rhombohedral CsRb2LaF6 (cesium rubidium lanthanum fluoride) in R3; DFT (r2SCAN); volume per atom 23 Å^3/atom
Cs2CoSiO4 in Cmc21; r²SCAN+U; volume per atom 19 Å^3/atom; vs lab value: volume 18.46 Å³/atom (diffraction)
HfWTe in P4/nmm; r²SCAN+rVV10; volume per atom 22 Å^3/atom
tetragonal Zn4AsPI2 in I-4; HSEsol; volume per atom 26 Å^3/atom
orthorhombic AcAsTe in Pnma; DFT-PBE; volume per atom 31 Å^3/atom
tetragonal LiPd2B2 (lithium palladium boride) in I4/mmm; DFT (r2SCAN); volume per atom 11 Å^3/atom
tetragonal Ba2Mn3As2O2 in I4/mmm; DFT (r2SCAN); volume per atom 20 Å^3/atom
tetragonal BeP2O6 in I-42m; DFT-PBE; volume per atom 16 Å^3/atom; vs lab value: BeP2O6 (P21/c): volume 11.51 Å³/atom (diffraction)